SnSi$_2$O$_6$ (C2), on the lattice of GeSi2O6 by r²SCAN0 => calculated direct band gap 6.494 eV
low quartz (silicon(IV) oxide) by DFT-PBEsol (remark: doubtful: it includes the strain energy of another functional's geometry) => relative energy E$_{rel}$ (reference: Pna21 structure) 3.25 meV per atom
SiSSe (P3m1) by optB88-vdW => V/N 20 Å³ per atom
sphalerite (zinc monosulfide) by PBE+D3(BJ) => V/N 19 Å³ per atom; vs observed: volume 19.09 Å³/atom (diffraction)
CdHgZnS3 (P3m1), +2% biaxial strain in the (0001) plane by DFT-PBE => V/N 25 Å³ per atom
VTiO$_4$ (P$\bar{4}$2$_1$m), +1.5% biaxial strain in the (100) plane by DFT-PBEsol => net magnetic moment μ 0.2 Bohr magnetons per atom
ZnSn$_2$MgO$_4$ (Pmmm) by DFT-PBE (remark: doubtful: it relaxed to a cell whose proportions differ from the given one's by over 8%) => V/N 14 Å³ per atom
β-trisilicon tetranitride (P6$_3$/m) by MACE-MPA-0+D3(BJ) (machine-learned potential) (remark: without LO-TO splitting) => highest optical phonon frequency at Γ 1005 cm⁻¹; vs observed: highest zone-centre phonon 1047 cm⁻¹ (Raman)
Ba2MgIrO6 (Fm-3m), at 10 GPa by DFT-PBE (remark: not the ground state) => unit-cell parameter a 7.984 angstrom, density 7.662 g/cm^3, mean nearest-neighbour (NN) spacing 2.130 angstrom, smallest first-neighbour distance of oxygen 1.943 angstrom, distance from O to its farthest first-shell neighbor 2.049 angstrom, (V − V$_0$)/V$_0$ -6.867 %
CuAuRb$_2$O$_4$ (Amm2) by SevenNet-0 (machine-learned potential) => V/N 21 Å³ per atom
GaSc$_6$N$_7$ (Immm) by DFT-PBEsol => distance from N to its farthest first-shell neighbor 2.235 angstrom
c-boron monophosphide, +0.75% biaxial strain in the (001) plane by DFT-PBEsol => wavenumber of the lowest-lying optical phonon at the Brillouin zone centre (negative if imaginary) 817.0 cm⁻¹
NbGaCaSrO$_6$ (I$\bar{4}$) by MACE-MPA-0 (machine-learned potential) => formation energy per atom -2.8 eV/atom
GaAlAs2 (P3m1) by DFT-PBEsol (remark: doubtful) => average electronic part of the relative permittivity 11.53, polarization-averaged long-wavelength refractive index 3.396
Au (Fm-3m) by DFT-PBE => compression modulus 147 GPa; vs observed: bulk modulus 173 GPa
ordered Ge$_{0.25}$Si$_{0.75}$O$_2$ (C2/m), +2% uniaxial strain along [001] by HSE06@PBE => calculated direct band gap 6.166 eV
gallium monosulfide, atomically thin sheet, on the lattice of GaSe by CHGNet 0.3.0+D3(BJ) (machine-learned potential) => wavenumber of the lowest-lying optical phonon at the Brillouin zone centre (negative if imaginary) -28.61 cm⁻¹
V$_2$BaLiO$_6$ (P4/mmm) by PBE+U => largest local spin magnetic moment μ$_{spin}$ 0.710 μ_B
Al$_2$MgCGe (P3m1), at 3 GPa by DFT-PBEsol => V/N 15 Å³ per atom
Al4TeSe2S, sheet by DFT (r2SCAN) => mean nearest-neighbour (NN) spacing 2.431 angstrom, vertical distance between the top and bottom atoms 5.075 angstrom, unit-cell parameter a 3.801 angstrom, b 6.556 angstrom, mean Al-site bond distance (CN = 4) 2.500 angstrom
Ni$_6$Pt$_3$Fe$_2$Mn (Pmm2), +1.2% biaxial strain in the (100) plane by DFT-PBEsol => unit-cell parameter a 3.577 angstrom, b 3.697 angstrom, lattice parameter c 10.99 angstrom, density 12.62 g/cm^3, mean nearest-neighbour (NN) spacing 2.513 angstrom, smallest first-neighbour distance of iron 2.434 angstrom
AlGa$_2$As$_3$ (P3m1) by GFN1-xTB (tight binding) => V/N 23 Å³ per atom
BST 50/50 (Pmm2), +2.4% uniaxial strain along [001], other dimensions held by DFT (LDA) (remark: doubtful) => harmonic mean of the directional hole effective masses 1.226 m₀
ordered Hf$_{0.5}$Ti$_{0.5}$O$_2$ (Pmc2$_1$) by hybrid DFT (HSE06) => calculated bandgap 4.3 eV; vs observed: Hf0.5Ti0.5O2 (orthorhombic, Pbcn): optical gap 3.42 eV (film, annealed, indirect allowed transition, XPS Hf:Ti 0.38:0.62, optical absorption)